Simulation summary

Compound & Symmetry & Functional & Result & expt. \\
\hline
L12 CrPt3 & Pm-3m & revPBE+D3 & volume 14.3 Å³/atom & volume 14.52 Å³/atom (diffraction) \\
PbBiO2Cl & Cmcm & r2SCAN meta-GGA & lattice constant a 5.653 angstrom; b lattice parameter 12.504 angstrom; lattice parameter c 5.596 angstrom & a = 5.627, b = 12.425, c = 5.575 Å (diffraction, on the paper's own axes) \\